Computed values

MoPt2 (Immm), -1.6% biaxial strain in the (100) plane; HSE06; average volume per atom: 14.6 Å³ per atom [experiment: unstrained MoPt2 (Immm): volume = 14.77 Å³/atom (diffraction)]
Rb2BaThSe4 (P2/m, #10); r²SCAN+D3(BJ)-ATM+SOC; formation energy: -1.97 eV atom⁻¹
ZnHfN2 (R-3m, #166); DD-r²SCANH; calculated energy gap: 2.37 eV
lutetium(III) selenide (R-3c, #167); PBEsol; average volume per atom: 26.3 Å³ per atom
Ba4PtP (P2/m); MACE-MPA-0 (machine-learned potential); average volume per atom: 48.9 Å³ per atom
magnesium silicide (Fm-3m, #225); B3LYP; average volume per atom: 21.5 Å³ per atom [experiment: volume = 21.34 Å³/atom (diffraction)]
Ba2AlInO5 (Fmm2, #42); PBEsol; formation energy: -2.47 eV atom⁻¹
InB3N2As2 (P3m1); r2SCAN; mass density: 5.448 g/cm^3; mean nearest-neighbour (NN) spacing: 1.789 Å; lattice constant a: 3.246 Å; c lattice constant: 10.86 Å; mean first-shell distance at the B site: 1.787 Å
SrMoF6 (I4/m, #87), [110] axis strained uniaxially by -1%; MACE-MPA-0 (machine-learned potential) (remark: without LO-TO splitting); top zone-centre optical mode: 591 cm⁻¹
Au2Ag3In (P-6m2, #187); r²SCAN+SOC (remark: doubtful: it includes the strain energy of another functional's geometry); formation energy: 0.00 eV atom⁻¹
mercuric sulfate (Pmn21, #31); r2SCAN; mass density: 6.391 g/cm^3; mean nearest-neighbour (NN) spacing: 1.610 Å; lattice constant a: 6.652 Å; b: 4.787 Å; c lattice constant: 4.841 Å; average distance from the Hg site to its 6 nearest neighbors: 2.449 Å [experiment: density = 6.47 g/cm³ (rhombic, 293 K), a = 6.572, b = 4.778, c = 4.812 Å (diffraction, on the paper's own axes)]
YSbSe4 (P-1, #2), at 0.5 GPa; HSE06+D3(BJ); calculated minimum vertical band gap: 1.422 eV